Calculated properties

Within r2SCAN, Na3CaTbMo4O16 (P-1) is found to have a compression modulus of 51 GPa.
The (001) surface of Mn2Fe5Al (I4/mmm) was studied in r2SCAN, where its energy of hydrogen adsorption with the regularized-restored SCAN (r²SCAN) functional equals -0.98 eV, its energy of nitrogen adsorption with the regularized-restored SCAN (r²SCAN) functional equals -2.03 eV and its difference in adsorption energies (H minus N) at the r²SCAN level equals 1.05 eV.
Within r2SCAN, the (101) surface of NaLi3SiO4 (I4/m) (remark: may be polar) is found to have a surface energy per unit area of 0.89 J/m^2.
Tl5Cu14Se10 (C2/m) was studied in r²SCAN+rVV10, where its D_calc equals 7.94 g/cm^3, its decomposition energy ΔEd (compound minus competing phases) equals 19 meV atom⁻¹, its atomization energy per atom equals 3.58 eV/atom and its density of states at the Fermi level equals 0.26 per eV per atom.
YGa2 (P6/mmm) was studied in PBEsol, where its net magnetization equals 0.00 μ_B/atom.
Within r²SCAN+rVV10, Cu3MnTe4 (P-43m) is found to have a D_calc of 6.59 g/cm^3, a decomposition energy ΔEd (compound minus competing phases) of 29 meV atom⁻¹, an atomization energy per atom of 3.41 eV/atom and a density of states at the Fermi level of 0.52 per eV per atom.
The (101) surface of ScCoGe (Pnma) was studied in RPBE, where its RPBE molecular adsorption energy of H2O equals -0.67 eV.
calcium pyrovanadate (Ca2V2O7) (P-1) was studied in r²SCAN (on a learned potential's structures, which DFT didn't relax again where its forces were small, with any size correction from that potential's own relaxations), where its interstitial Cu migration barrier along the lowest-energy path equals 0.9 eV.
Within r²SCAN+U, MnAs2O6 (P-31m) is found to have a net magnetization of 0.00 μ_B/atom.
CaSb2F12 (P-1) was studied in HSE06+D3, where its computed energy gap equals 7.63 eV.
Within r2SCAN, Ti3PdZn2 (Pmmm) (metal: Zn) is found to have a cathodic limit vs. Zn of 0.18 V, a first-step Zn uptake capacity of 141 mAh/g, a Vox vs. Zn of 0.18 V and a Zn capacity of the first oxidation step of 141 mAh/g.
Within HSE06, wittichenite-type Cu3SbS3 is found to have a computed smallest direct gap of 2.10 eV and a computed band gap including spin-orbit coupling of 1.83 eV. In the lab, Cu3SbS3 (I-43m) shows a band gap of 1.0 eV (approximate). In the lab, Cu3SbS3 (phase not stated) shows a band gap of 1.83 eV (approximate value).
Y2Zr3Ge4 (P21/c) was studied in r2SCAN, where its computed energy gap equals 0.00 eV.
Within r2SCAN, Sm8RhPd7Sb16 (I-4m2) is found to have an enthalpy of formation of -0.92 eV/atom.
Within optB86b-vdW, CaPbTe2 (P4/mmm) is found to have a net magnetization of 0.00 μ_B/atom.
Zr4NbC5 (R-3m) was studied in r2SCAN, where its compression modulus equals 246 GPa.
Within r2SCAN, the (11-20) surface of Sr24Hf5TiO36 (P-3) is found to have a surface energy per unit area of 0.87 J/m^2.
Within r²SCAN+rVV10, YBiTe3 (R-3m) is found to have a shear modulus of elasticity of 16 GPa and an E of 40 GPa.
Within r2SCAN, SrMgNi2 (Pmma) is found to have an enthalpy of formation of -0.01 eV/atom.
Within a Pourbaix diagram (r²SCAN, with tabulated energies of ions and oxides), zinc blende ZnSe (pH: 7) is found to have a Pourbaix decomposition energy at pH 7 and 1.23 V of 2.57 eV/atom, a fraction of non-O, non-H atoms dissolved or released as gas at pH 7 and 1.23 V of 100 % and a volume of O-bearing solid corrosion products normalized to the volume of material consumed (pH 7, 1.23 V) of 0.0.
Within r2SCAN, FeRh5Al4 (P4/mmm) is found to have a net magnetization of 0.43 μ_B/atom.
Sr4FeO6 (C2/c) was studied in r²SCAN (on a learned potential's structures, which DFT didn't relax again where its forces were small, with any size correction from that potential's own relaxations) (remark: here with no correction for the supercell's size), where its interstitial Cu migration barrier along the lowest-energy path equals 0.728 eV.
ordered Hf0.5Zr0.5N (R-3m) was studied in r²SCAN+rVV10, where its atomic volume equals 11.8 Å³/atom.
Ba5Ta4O15 (P-3m1) was studied in r²SCAN+rVV10, where its compression modulus equals 133 GPa.
Within r2SCAN, Mg2CdS3 (Cmc21) is found to have a shear modulus of elasticity of 19 GPa and an E of 53 GPa.
Ta2CrB6 (P6/mmm) was studied in r²SCAN+rVV10, where its elongation of the Wulff shape equals 1, its ECS flatness equals 1.15, its area-weighted mean surface energy from the Wulff construction equals 2.40 J/m^2, its energy of formation for a particle 5 nanometres in size equals -0.444 eV/atom and its sphericity Ψ of the equilibrium particle shape equals 0.91.
Within r2SCAN, the (130) surface of Sr2La2O5 (Cmcm) (on: cation) is found to have a ΔE_ads(NH3) at a metal/metalloid cation site of -0.72 eV.
The (10-11) surface of Ti5Sn2N3 (R-3m) was studied in r2SCAN, where its surface energy per unit area equals 1.39 J/m^2.
Sr3Ir (Pnma) was studied in r²SCAN+rVV10, where its atomic volume equals 34.8 Å³/atom.
The (311) surface of Mg2AgAl (Cmcm) was studied in r2SCAN, where its surface energy per unit area equals 0.87 J/m^2.
Within r2SCAN, Lu2CdSe4 (Fd-3m) is found to have a computed energy gap of 1.09 eV.
Within r2SCAN, HfCuSiAs (P4/nmm) is found to have a shear modulus of elasticity of 81 GPa and an E of 203 GPa.